First-principles data

With RPBE, we obtain for a sheet of BiSb3Te6 a ΔE<sub>f</sub> of -0.17 eV per atom.
Calculations on cubic TaPb<sub>2</sub>AlO<sub>6</sub> [Fm-3m] with rSCAN (remark: doubtful: it includes the strain energy of another functional's geometry) yield a ΔE<sub>f</sub> of -2.48 eV per atom.
Calculations on hexagonal Ta<sub>5</sub>As<sub>6</sub> [P6<sub>3</sub>/mcm] with GGA-PBEsol yield a ΔE<sub>f</sub> of -0.24 eV per atom.
With GGA-PBE, we obtain for Ti3Zn5 [P4/mmm] (remark: doubtful: it includes the strain energy of another functional's geometry) a ΔE<sub>f</sub> of -0.17 eV per atom.
Calculations on AlB3As4 [C2/m] with PET-OMAD-S (machine-learned potential) (remark: doubtful: it includes the strain energy of another functional's geometry) yield a ΔE<sub>f</sub> of 0.22 eV per atom.
With PET-OMAD-S+D3(BJ) (machine-learned potential), we obtain for hexagonal Al<sub>2</sub>SeS [P-6m2] a ΔE<sub>f</sub> of -0.74 eV per atom.
With PET-OMat-S (machine-learned potential), we obtain for tetragonal Cu<sub>3</sub>AsSe<sub>4</sub> [I-42m] a ΔE<sub>f</sub> of -0.15 eV per atom. Experimentally, it has a formation enthalpy of -146.3 kJ/mol, or -0.1895 eV/atom (powder, 298 K, EMF).
Calculations on monoclinic Sn<sub>2</sub>Si<sub>2</sub>SO<sub>7</sub> [Cm] with GGA-PBE yield a ΔE<sub>f</sub> of -1.69 eV per atom.